According to PBE0, Ni₃SO₆ (R3, #146) has a theoretical band gap of 4.15 eV. According to vdW-DF-cx+U, Cd₆SSe₅ (Cm, #8) has a theoretical band gap of 0.51 eV. At the r2SCAN+SOC level, silver vanadium oxide (Ag₃VO₄) (I4̄2m, #121) shows a theoretical band gap of 0.83 eV. Experimentally, unstrained Cs3Sb2Cl9 (P321) has an optical gap of 2.86 eV (single crystal, 295 K, UV-vis absorption edge). At the PBE0@PBE level, α-Cs3Sb2Cl9 (P321) (-2.25% biaxial strain in the (11-20) plane) shows a theoretical band gap of 3.73 eV. At the DFT (PBE) level, calcium copper oxide (CaCu₂O₂) (I4₁/amd, #141) (P = 5 GPa) shows a theoretical band gap of 1.37 eV. According to hybrid DFT (HSE06), Ga2AlAs3 (P-4m2) (P-4m2 order with 44% unlike pairs) has a theoretical band gap of 1.71 eV. According to DFT (PBE), ordered Sn₀.₁Si₀.₉ (I4̄m2, #119) (+0.5% uniaxial deformation along [001]) has a theoretical band gap of 0.29 eV. In the lab, MgZn2O3 (alloy, P63mc) shows a band gap of 3.99 eV (film, optical transmission). At the WC level, magnesium zinc oxide (MgZn₂O₃) (Imm2, #44) (+3% isotropic strain within the (001) plane) shows a theoretical band gap of 1.29 eV. At the DFT (r2SCAN) level, RuCo3Si8 (Cmmm) shows a theoretical band gap of 0.00 eV. At the DFT (PBE) level, AsNbS₄ (P6̄m2, #187) shows a theoretical band gap of 0.00 eV. According to DFT (r2SCAN), CuIn₂GeO₆ (P6̄m2, #187) (-1.2% isotropic strain within the (0001) plane) has a theoretical band gap of 0.00 eV. At the HSE06@PBE level, PbHf₂SiO₈ (P3m1, #156) shows a theoretical band gap of 3.10 eV. At the DFT (LDA) level, KSbCuO₃ (Imm2, #44) shows a theoretical band gap of 0.00 eV. At the PBE+D3(BJ) level, ordered K₀.₅Li₀.₅AuS (Amm2, #38) (+1.6% biaxial strain in (001), no Poisson relaxation) shows a theoretical band gap of 1.89 eV. When unstrained BN (hexagonal, P63/mmc) is measured, the band gap is 5.9 eV. At the rev-vdW-DF2 level, hexagonal BN (+0.5% isotropic strain within the (0001) plane) shows a theoretical band gap of 3.45 eV. According to GW (G0W0 from PBE), ZrPtS₂Se₂ (Pm, #6) (at the lattice parameters of TiPtS₂Se₂) has a theoretical band gap of 0.55 eV. At the WC level, a nanosheet of PbSeO₃ (isotropic in-plane strain of +3%) shows a theoretical band gap of 3.56 eV. At the GW (G0W0 from PBE) level, ScCu2InO4 (P-3m1) shows a theoretical band gap of 1.62 eV. At the HSE06@PBE level, indium aluminum nitride (InAl₂N₃) (Cm, #8) (+1.6% isotropic strain within the (100) plane) shows a theoretical band gap of 2.75 eV. Experimentally, unstrained La2Ni2In (tetragonal Mo2FeB2 type, P4/mbm) has a band gap of 0 eV (metallic, no gap). According to DFT (PBEsol), the La-Ni-In compound La₂Ni₂In (P4/mbm, #127) (sheared by +3.38% between the [100] and [001] axes) has a theoretical band gap of 0.00 eV. At the LDA (VWN) level, a nanosheet of molybdenum selenide (MoSe₂) shows a theoretical band gap of 1.45 eV. Experimentally, unstrained InP (sphalerite, F-43m) has a band gap of 1.35 eV (at Γ). According to AM05, zincblende InP (F4̄3m, #216) (+0.5% isotropic strain within the (001) plane) has a theoretical band gap of 0.37 eV. At the DFT (PBE) level, ordered W₀.₅Mo₀.₅O₃ (P2₁/m, #11) shows a theoretical band gap of 0.21 eV. At the hybrid DFT (HSE06) level, a sheet of SnSeTe (on the lattice of WSeTe) shows a theoretical band gap of 0.00 eV.